formula & space group & system & functional & remark & result & experimental value \\
\hline
PbSeO$_3$ & - & 2D sheet, +0.75% biaxial strain in its plane & PBE0@PBE & - & E$_{vac}$ − E$_{CBM}$ 1.57 eV & - \\
NbLiO$_3$ & C2/m, monoclinic & +1% biaxial strain in the (001) plane, other dimensions held & PBE & - & direction-averaged hole mass m$_h$ (harmonic mean) 1.566 m_e & - \\
Cr$_2$PCl & R3m, rhombohedral & - & PBE & - & largest atomic spin magnetic moment 3.842 μB & - \\
Ag$_5$Au$_3$ & Pm, monoclinic & +2% uniaxial strain along [100] & PBEsol & - & DOS within ~0.2 eV of E$_F$ 0.289 states/eV per atom; energy difference ΔE with respect to the unstrained lattice 1.792 meV/atom; σ$_{uniaxial}$ (tensile > 0) 1.685 GPa & - \\
LiAlS2 & Pmmm & - & PBEsol & - & heat of formation -0.89 eV per atom & - \\
PbSiGe$_2$ & P-4m2, tetragonal & - & PBEsol & - & volume per atom 25.8 Å3/atom & - \\
SrZrO3 & P63/mmc & - & r2SCAN & - & calculated min. direct gap 3.913 eV & - \\
CdBr$_2$ & - & 2D sheet, +1.5% biaxial strain in its plane & r2SCAN & - & softest optical mode frequency at q = 0 (negative if unstable) 74.69 cm⁻¹ & - \\
TaTiN$_2$ & P3m1, trigonal & - & PBEsol & - & volume per atom 12.3 Å3/atom & - \\
rock salt GaAs & - & - & GFN1-xTB (tight binding) & - & volume per atom 19.6 Å3/atom & GaAs (F-43m): volume 22.59 Å³/atom (diffraction) \\
CuZr$_3$ & Pm-3m, cubic & -1% uniaxial strain along [111] & revPBE & - & volume per atom 20.4 Å3/atom & - \\
GeSe$_2$ & P-3m1, trigonal & - & optB88-vdW & - & DOS within ~0.2 eV of E$_F$ 0.318 states/eV per atom; mean Fermi velocity ⟨v$_F$⟩ 3.018 10⁵ m/s & - \\
AlY$_3$O$_6$ & Cm, monoclinic & - & PBE & doubtful & direction-averaged hole mass m$_h$ (harmonic mean) 1.361 m_e & - \\
Pb$_6$C$_5$Ge & P3m1, trigonal & - & r2SCAN+rVV10 & - & heat of formation 1.26 eV per atom & - \\
rhombohedral TiBaO$_3$ & R3m, rhombohedral & - & rigid-ion Morse (force field) & doubtful & volume per atom 12.8 Å3/atom & volume 12.84 Å³/atom (diffraction) \\
GeSi$_2$O$_6$ & C222, orthorhombic & - & MACE-MPA-0 (machine-learned potential) & - & heat of formation -2.55 eV per atom & - \\
alpha-Ga$_2$O$_3$ & - & -2% uniaxial strain along [0001] & PBEsol & - & electron effective mass 0.23 m_e & Ga2O3 (alpha (corundum, rhombohedral), R-3c): electron mass 0.316 m_e (film, along c, infrared ellipsometry) \\
MgCuSe$_2$ & R3m, rhombohedral & +1% uniaxial strain along [0001] & PET-OMat-S (machine-learned potential) & - & energy difference ΔE with respect to the unstrained lattice 0.376 meV/atom; σ$_{uniaxial}$ (tensile > 0) 0.481 GPa & - \\
In$_6$PAs$_5$ & P3m1, trigonal & - & SevenNet-l3i5 (machine-learned potential) & - & softest optical mode frequency at q = 0 (negative if unstable) 28.06 cm⁻¹ & - \\
Zr2Ag & Cmmm & - & PBE & - & heat of formation 0.04 eV per atom & - \\
ZnPbS$_2$ & R-3m, rhombohedral & - & PET-MAD-S 1.6 (machine-learned potential) & - & softest optical mode frequency at q = 0 (negative if unstable) -30.42 cm⁻¹ & - \\
CoNiGe2 & Pmc21 & -1% uniaxial strain along [010] & LDA & - & calculated energy band gap 0.00 eV & - \\
wurtzite AlAs & P6$_3$mc, hexagonal & - & r2SCAN & - & Debye characteristic temperature from elastic data 400.9 K & AlAs (cubic, F-43m): Debye temperature 417 K (300 K) \\
AgCo & R-3m, rhombohedral & - & PBE & - & heat of formation 0.43 eV per atom & - \\
Bi$_2$Te & P-3m1, trigonal & - & LDA & doubtful & DOS within ~0.4 eV of E$_F$ 0.503 states/eV per atom & - \\
Al$_2$PAs & R3m, rhombohedral & - & PBEsol & - & density 3.070 g/cm^3; ⟨d$_{NN}$⟩ 2.392 Å; unit-cell parameter a 3.939 Å; c lattice constant 19.30 Å; mean distance d$_{avg}$ of the 4 nearest atoms from the As site 2.437 Å & - \\
Cr$_4$InAuTe$_8$ & F-43m, cubic & - & LDA & doubtful: it includes the strain energy of another functional's geometry & heat of formation -0.04 eV per atom & - \\
GeSi15 & P3m1 & +2.4% shear strain between [0001] and [11-20] & HSE06@PBE & - & calculated energy band gap 0.89 eV & - \\
TiAlO3 & R3c & on the lattice of AlInO3 & LDA & - & net spin moment 0.20 μB per atom & - \\
ScInAsCl & R3m, rhombohedral & - & optB88-vdW & - & volume per atom 30.1 Å3/atom & - \\
TaSe2 & - & sheet & r2SCAN & - & WF 4.77 eV & - \\
Al3NPAs & P3m1 & +1.2% uniaxial strain along [0001] & LDA & - & energy difference ΔE with respect to the unstrained lattice 1.366 meV/atom; σ$_{uniaxial}$ (tensile > 0) 1.960 GPa & - \\